Computed values

Task: estimate the HSE06@PBE result for GaBP2 in P3m1 (at 3 GPa).
Answer: calculated band gap 0.94 eV

Q: What does PBEsol give for rhombohedral Al2InN4Sc in R-3m, no. 166?
A: The reciprocal of the direction-averaged inverse hole effective mass is 0.689 mₑ, the modulus of rigidity (Hill average) is 147.9 GPa, the Young's modulus (Voigt–Reuss–Hill average) is 363.6 GPa, the single-crystal elastic constant C11 is 442.5 GPa and the single-crystal elastic constant C12 is 130.2 GPa.

Q: What does PBEsol give for trigonal CuInS2 in P3m1, no. 156?
A: The min. optical phonon freq. at Γ (imag. as negative) is 71.26 cm-1.

Q: What does PBEsol give for cubic RuSbZr in F-43m, no. 216?
A: The volume is 20.5 Å^3/atom.

Task: estimate the r2SCAN result for NaTiS2 in R-3m.
Answer: DOS near EF (about ±0.2 eV) 0.599 states/eV per atom, average electron speed at the Fermi level 3.246 10⁵ m/s, direction-averaged Drude plasma frequency 3.445 eV, intraband plasma frequency ωp (E ∥ ab) 4.164 eV, c-axis Drude plasma frequency 0.959 eV and ρ0λ averaged over transport directions 16.23 10⁻¹⁶ Ω m²

Task: estimate the PBEsol result for K2S in Fm-3m.
Answer: calculated band gap 2.34 eV

Q: What does PBEsol give for PtS in P42/mmc (at 5 GPa)?
A: The volumetric strain is -3.305 %.

Task: estimate the WC result for D022 NbAl3 in I4/mmm.
Answer: volume 15.7 Å^3/atom

Q: What does r2SCAN give for trigonal SiTaW in P3m1, no. 156 (lattice fixed to that of TaNbSi)?
A: The DOS near EF (about ±0.2 eV) is 0.495 states/eV per atom, the average electron speed at the Fermi level is 6.161 10⁵ m/s, the direction-averaged Drude plasma frequency is 5.527 eV, the intraband plasma frequency ωp (E ∥ ab) is 5.510 eV, the c-axis Drude plasma frequency is 5.560 eV and the ρ0λ averaged over transport directions is 10.74 10⁻¹⁶ Ω m².

Task: estimate the PBEsol result for hexagonal MgO2Zn in P-6m2, no. 187 (uniaxial strain ∥ [1-100]: -1%).
Answer: K0 145 GPa

Task: estimate the PBEsol result for fluorite-type AuIn2 ((111) biaxial strain, ε∥ = +3%, ε⊥ = 0) (remark: doubtful).
Answer: strain-induced change in total energy 18.15 meV per atom

Q: What does r2SCAN give for zinc-blende BN?
A: The reciprocal of the direction-averaged inverse hole effective mass is 0.502 mₑ.

Q: What does PET-OMAD-S (machine-learned potential) give for rhombohedral perovskite KNbO3 (under an applied pressure of 2 GPa)?
A: The Tr(κL)/3 at 300 K is 9.422 W/(m·K), the lattice contribution to the thermal conductivity normal to the c axis at 300 K is 9.368 W/(m·K), the c-axis κ_lat at 300 K is 9.530 W/(m·K) and the average lattice thermal conductivity of the isotopically pure crystal at 300 K is 9.474 W/(m·K).
When KNbO3 (orthorhombic, Amm2) at ambient pressure is measured, the thermal conductivity is 4 W/(m K).

Q: What does PBE+D3(BJ) give for rock-salt AgCl (under an applied pressure of 4 GPa)?
A: The volume is 19.7 Å^3/atom.
In the lab, AgCl (Fm-3m) at ambient pressure shows a volume of 21.33 Å³/atom (diffraction).

Q: What does PBEsol give for Rb in Im-3m (+1.6% biaxial strain in the (111) plane)?
A: The DOS near EF (about ±0.2 eV) is 0.892 states/eV per atom, the average electron speed at the Fermi level is 7.347 10⁵ m/s, the direction-averaged Drude plasma frequency is 3.773 eV, the intraband plasma frequency ωp (E ∥ ab) is 3.774 eV, the c-axis Drude plasma frequency is 3.771 eV and the ρ0λ averaged over transport directions is 25.24 10⁻¹⁶ Ω m².
In experiments on unstrained Rb (Im-3m), the plasma energy is 3.65 eV (from optical plasma edge, core polarisation neglected).

Q: What does PBE+D3 give for zinc-blende AlP in F-43m, no. 216 ((001) biaxial strain, ε∥ = +1%, ε⊥ = 0) (remark: doubtful: the result may have an error that comes from the set-up or the analysis)?
A: The me* is 0.34 mₑ.

Q: What does PET-OMAD-S (machine-learned potential) give for B2 AlRu in Pm-3m, no. 221 (biaxial ε∥ = -2%, (001) plane)?
A: The volume is 12.9 Å^3/atom.
Experimentally, unstrained AlRu (Pm-3m) has a volume of 13.39 Å³/atom (diffraction).

Task: estimate the PBEsol result for alpha-H2Mg in P42/mnm, no. 136 (under uniaxial strain of +1% in the [110] direction, other dimensions fixed).
Answer: calculated Eg^dir 4.338 eV

Q: What does PBEsol give for wurtzite SZn in P63mc, no. 186 (uniaxial strain ∥ [0001]: -3%)?
A: The me* is 0.18 mₑ.
When unstrained SZn (P63mc) is measured, the electron mass is 0.28 m_e (experimental value quoted from Madelung's 1992 compilation).

Q: What does PBEsol give for cubic Hf3Ni4Sn4Ti in P-43m, no. 215?
A: The me* is 0.55 mₑ.

Q: What does r2SCAN give for hexagonal SeV in P63/mmc, no. 194 (lattice fixed to that of NiSe)?
A: The DOS near EF (about ±0.2 eV) is 0.316 states/eV per atom, the average electron speed at the Fermi level is 4.806 10⁵ m/s, the spin polarization near the Fermi level is 29.36 % and the maximum local spin moment is 1.850 μB.

Q: What does GW (G0W0@PBE) give for TiCoBi in F-43m?
A: The calculated Eg^dir is 1.914 eV.

Q: What does PBE give for TiRuNiAl in P4mm (remark: doubtful: it includes the strain energy of another functional's geometry)?
A: The formation enthalpy is -0.66 eV/atom.

Q: What does PBEsol give for cubic Ca3MgO4 in Pm-3m, no. 221?
A: The formation enthalpy is -2.90 eV/atom.